First-principles data

| Compound | Space group | Case | experimental value | Method | Result |
|---|---|---|---|---|---|
| marcasite-type ruthenium diantimonide | - | - | volume = 21.05 Å³/atom (diffraction) | r2SCAN | volume per atom 21.5 A^3/atom |
| NdCrGeO5 | Pbam | (100) surface | - | r2SCAN | surface energy 1.70 J m-2 |